Simulation summary

crystal; space group; case; functional; remark; ionisation energy [eV]; observed
Al1 As1 Ga1 Sb1; P3m1, trigonal; (11-20) surface, 4.2 Å thick; WC; -; 5.28; -
Sb2 Se2 Sn1 Te2; R3m, rhombohedral; atomically thin sheet, number of layers: 1; r2SCAN+rVV10; doubtful; 5.20; -
Cs1 F6 Rb1 Ti1; P3m1, trigonal; (11-20) surface, 6.0 Å thick; PBEsol; -; 7.61; -
Cd1 S1 Se1 Zn1; P3m1, trigonal; (11-20) surface, 4.1 Å thick; PBEsol; -; 6.15; -
ordered In0.75Ga0.25P; R3m, rhombohedral; (11-20) surface, 4.1 Å thick; PBEsol; -; 5.47; -
Cd3SeTe2; I-4m2; (100) surface, 6.8 Å film; PBEsol; -; 5.29; -
Se4 Sn1 Zr1; Imma, orthorhombic; (110) surface, 5.4 Å thick; RPBE; -; 5.37; -
B4 ZnO; -; (10-10) surface, 11.2 Å thick; PBE; -; 5.78; ionisation energy = 7.82 eV ((10-10) face)